Calculated properties

ordered Sr0.5Ca0.5HfO3 (I-42m, No. 121) by hybrid DFT (HSE06) → calculated smallest direct gap 5.783 eV
ordered CsPbBr1.5I1.5 (Pmmm, No. 47), pressurized to 1 GPa by DFT (PBE) → calculated smallest direct gap 1.001 eV; vs experiment: CsPbBr1.5I1.5 (alloy, Pnma): band gap = 2.17 eV (film, 295 K, optical absorption)
Zn2NBr (P3m1) by DFT (PBEsol) (remark: doubtful: the gap is so narrow that the bands may be crossed or inverted) → calculated smallest direct gap 0.045 eV; vs experiment: Zn2NBr (Pna21): band gap = 3.28 eV
PbTiCSe (R3m), +1.5% biaxial strain in the (0001) plane by rev-vdW-DF2 → calculated smallest direct gap 0.731 eV
orthorhombic perovskite calcium hafnate, (100) in-plane biaxial strain of +1% by HSE06@PBE → calculated smallest direct gap 6.428 eV
InCl3 (indium(III) chloride) (P-3m1, No. 164), pressurized to 12 GPa by DFT (PBEsol) → calculated smallest direct gap 1.379 eV
ordered AsSbSe0.5Te2.5 (Pm, No. 6), (001) in-plane biaxial strain of -0.5% by GW (G0W0 from PBE) (remark: doubtful: the k-points may have missed a band edge, or a crossing of bands) → calculated smallest direct gap 0.311 eV
Sc4AlN5 (Immm), +4.5% biaxial strain in the (001) plane, other dimensions held by HSE03 → calculated smallest direct gap 1.749 eV
Y3Sc2In3N8 (Cm), +3% biaxial strain in the (010) plane, other dimensions held by DFT (PBEsol) → calculated smallest direct gap 0.955 eV
BaCdFP (P4/nmm, No. 129), +4.5% biaxial (001) strain at constant perpendicular cell length by HSE06@PBE → calculated smallest direct gap 1.633 eV
ordered Ga0.875Al0.125P (P3m1, No. 156), -3% biaxial (0001) strain at constant perpendicular cell length by HSE06@PBE → calculated smallest direct gap 2.732 eV
gamma-Si3N4 (Fd-3m) by HSE06@PBE → calculated smallest direct gap 4.657 eV; vs experiment: band gap = 4.8 eV (c (cubic))